First-principles data

| Compound | Space group | Theory | Result | experiment |
|---|---|---|---|---|
| Co | Fm-3m | GGA-PBE | elastic stiffness constant C12 172.8 GPa; elastic stiffness constant C44 149.7 GPa; largest local magnetic moment (spin contribution) 1.755 Bohr magnetons | C12 = 160 GPa (298 K), C44 = 92 GPa (298 K); Co (cubic close-packed (fcc), nanocrystalline, Fm-3m): ordered moment = 1.8 μB (film, 21.6 nm, for Co, 300 K, SQUID magnetometry) |
| Ni | Fm-3m | GGA-PBE | elastic stiffness constant C12 156.6 GPa; elastic stiffness constant C44 129.5 GPa; largest local magnetic moment (spin contribution) 0.669 Bohr magnetons; ν_VRH 0.292; v_L (polycrystal) 5.999 km s⁻¹; v_t (polycrystal) 3.250 km s⁻¹ | C12 = 147 GPa (fcc, single crystal), C44 = 118 GPa (fcc, single crystal, 298 K), ordered moment = 0.6 μB (for Ni, reduced to saturation at 0 K), Poisson's ratio = 0.3 (annealed), longitudinal speed of sound = 5.83 km/s, transverse speed of sound = 2929 m/s, or 2.929 km/s (293 K, unmagnetized, soft) |